First-principles data

According to DFT (LDA), Nb2Co2Al (Immm) has a formation energy of -0.30 eV/atom.

According to DFT-r2SCAN, Cs2MoI3Br3 (P-3m1) (+2% biaxial strain in the (0001) plane, other dimensions held) has a net magnetic moment of 0.22 μB/atom.

According to SG4, LaY2ScP4 (Cmmm) (remark: doubtful: it includes the strain energy of another functional's geometry) has an energy relative to the P2/m order of -33.57 meV/atom.

According to DFT-HSE06, LaCo2As2 (I4/mmm) has a net magnetic moment of 0.46 μB/atom. Measurements on it find a net moment of 0.176 μB/atom (with 1.98 Co atoms per formula unit, at 10 K, from the magnetisation in a field, on a polycrystal).